crystal  symmetry  lab value  theory  average volume per atom [Å³ per atom]
CsCl-type YAg  -  volume 23.52 Å³/atom (diffraction)  RPBE  25.1
zinc-blende BP  F-43m  volume 11.68 Å³/atom (diffraction)  MACE-MPA-0 (a learned potential that was trained on PBE), at its own relaxed structure and not DFT's  11.6
A15 Cr$_{3}$Si  -  volume 11.81 Å³/atom (diffraction)  r2SCAN+rVV10  11.3
alpha-TiPt  -  TiPt (Pm-3m): volume 16.26 Å³/atom (diffraction)  RPBE  16.0
orthorhombic Th$_{2}$Se$_{5}$  Pbcn, No. 60  volume 24.07 Å³/atom (diffraction)  PBEsol  23.7
monoclinic HfO$_{2}$  -  volume 11.53 Å³/atom (diffraction)  HSE06+D3  11.3
Cs3Sb2I9  P-3m1  volume 46.04 Å³/atom (diffraction)  revPBE  56.3
zinc-blende InAs  F$\bar{4}$3m, No. 216  volume 27.79 Å³/atom (diffraction)  r2SCAN+D4  28.2
tetragonal NdB$_{4}$  P4/mbm, No. 127  volume 10.56 Å³/atom (diffraction)  r2SCANh  10.8
rock-salt CaS  Fm-3m  volume 23.03 Å³/atom (diffraction)  BEEF-vdW  23.6
monoclinic Na$_{2}$In$_{2}$GeS$_{6}$  Cc, No. 9  volume 25.07 Å³/atom (293 K, diffraction)  revPBE  28.1
rhombohedral K$_{2}$Mg(CO$_{3}$)$_{2}$  R$\bar{3}$m, No. 166  -  r2SCAN+rVV10  11.7